hexagonal Cu2InGaO4 [P-6m2] by DFT-HSE06 → calculated max. energy gap near EF 1.626 eV, calculated E_gap (HOMO-LUMO) 1.626 eV
B1 magnesium selenide by DFT-PBE → volume 20.9 A^3/atom
orthorhombic SnGeSi4 [C222_1] by DFT (LDA) (remark: doubtful: it relaxed to a cell whose proportions differ from the given one's by over 8%) → E_form 0.07 eV atom⁻¹
m-hafnium(IV) oxide, (0 0 1) face, t_film = 10.3 Å by DFT-PBE → EA 3.26 eV [experimental value: HfO2 (phase not stated): electron affinity 2.5 eV]
trigonal TiMoN2 [P-3m1], (10-10) face, t_film = 9.8 Å by DFT-PBE → WF 4.16 eV
cubic AgPdAl2 [Fm-3m] by AM05 → electronic density of states near the Fermi level (within about 0.4 eV) 0.201 states/eV per atom
InBP2 [R3m] by DFT-PBE → electronic density of states near the Fermi level (within about 0.4 eV) 0.102 states/eV per atom
trigonal In3Ga5N8 [P3m1] by DFT-PBE → lattice parameter a 3.351 angstrom, c 21.97 angstrom
AuTe2I [Pmma] by LAK → volume 34.5 A^3/atom [experimental value: volume 30.24 Å³/atom (diffraction)]
hexagonal SnC (tin monocarbide) [P6_3mc], (10-10) face, hydrogen-terminated film, 9.2 Å thick by vdW-DF-C09 → EA 2.54 eV
trigonal Ga3AsSb2 [P3m1], (11-20) face, t_film = 4.2 Å by DFT-PBE → calculated band-gap energy 1.12 eV
rhombohedral Ge7Si [R3], neutral Vac_Si center, 32-atom supercell by DFT-PBEsol (remark: doubtful) → electronic density of states near the Fermi level (within about 0.4 eV) 0.215 states/eV per atom
trigonal TiSn2Se6 [P-3m1], neutral F_i center, 36-atom supercell, referenced to the pure elements by PET-MAD-S 1.6+D3(BJ) (machine-learned potential) (remark: doubtful: the cell, or its vacuum, may be too small for this result) → formation energy E_f -1.68 eV
MoSi2-type Ti2Zn, (0 0 1) face, t_film = 10.7 Å by DFT-r2SCAN → electronic density of states near the Fermi level (within about 0.2 eV) 1.236 states/eV per atom
tetragonal Ca3Cu2O4Cl2 [I4/mmm] by DFT-r2SCAN → lattice parameter a 3.836 angstrom, c 21.53 angstrom [experimental value: a = 3.861 Å (powder)]
CaAl2Si2-type BaCd2As2 [P-3m1], (10-11) surface, 10.4 Å film by DFT (LDA) → EA 4.13 eV
MoAs [P63/mmc], Sb substituting for Mo (site 2 of 2), 1 in 16 by DFT-PBEsol (remark: doubtful) → energy of substitution 3.65 eV
trigonal TiSn2S4Se2 [P3m1], neutral Ti_i center, 36-atom supercell by r2SCAN+D3(BJ) (remark: doubtful: the moment doesn't fit the electron count, so bands are partly filled on this k-mesh) → total spin magnetic moment of the cell 0.624 μB, largest local spin magnetic moment μ_spin 0.197 μB
mackinawite (FeS) [P4/nmm], sheet, 2 layers by PBE+rVV10L (remark: doubtful) → calculated band-gap energy 0.00 eV [experimental value: bulk FeS (hexagonal troilite, P-62c): band gap 0.04 eV]
baddeleyite-type titanium(IV) oxide [P2_1/c], (0 0 1) face, t_film = 5.0 Å by DFT-PBE → valence band maximum below the vacuum level 7.43 eV [experimental value: TiO2 (P42/mnm): ionisation energy 7.36 eV (single crystal, (001) face, photoelectron spectroscopy)]
H4NF Ih, Si_N center, 1/6 substitution by LAK → total spin magnetic moment of the cell 1 μB, largest local spin magnetic moment μ_spin 0.160 μB
monoclinic RuNi7Si4 [C2/m], (1 0 0) face, t_film = 5.1 Å by DFT-PBEsol → WF 4.44 eV
KTl2Bi [Fm-3m] by PBE+D3 (remark: doubtful: it includes the strain energy of another functional's geometry) → E_form -0.23 eV atom⁻¹
SnSSe [P3m1], P substituting for Se (site 2 of 3), 1 in 12 by PBE+D3(BJ) (remark: doubtful: the moment doesn't fit the electron count, so bands are partly filled on this k-mesh) → total spin magnetic moment of the cell 0.778 μB, largest local spin magnetic moment μ_spin 0.096 μB
Pt2GeSi [Pmn21], (100) surface, 9.1 Å film by DFT-PBEsol (remark: doubtful) → electronic density of states near the Fermi level (within about 0.2 eV) 0.401 states/eV per atom
cubic perovskite calcium metastannate by vdW-DF2 → bulk modulus B0 126 GPa [experimental value: CaSnO3 (Pnma): bulk modulus 162.6 GPa (single crystal, single-crystal X-ray diffraction under pressure)]
RhCuAl2 [P4/mmm], (110) surface, 8.4 Å film by RPBE → electronic density of states near the Fermi level (within about 0.2 eV) 0.416 states/eV per atom
WMo2S6, neutral Mo_W center in a sheet, 36-atom supercell, referenced to the pure elements by rev-vdW-DF2 (remark: doubtful: it includes the strain energy of another functional's geometry) → formation energy E_f -0.07 eV
orthorhombic YSe (yttrium monoselenide) [Immm] by PET-OMAD-S (machine-learned potential) → volume 23.0 A^3/atom [experimental value: YSe (Fm-3m): volume 23.76 Å³/atom (diffraction)]
orthorhombic Ta2O5 (ditantalum pentoxide) [Pmmn], (0 1 0) face, t_film = 13.0 Å by DFT-PBE (remark: doubtful: it includes the strain energy of another functional's geometry) → specific surface energy 0.60 J/m²
ZrSi2-type hafnium disilicide, (0 0 1) face, t_film = 5.5 Å by DFT-r2SCAN (remark: doubtful: it includes the strain energy of another functional's geometry) → specific surface energy 1.73 J/m²
rhombohedral B2CSe [R3m], freestanding sheet, 3L by rev-vdW-DF2 → EA 3.84 eV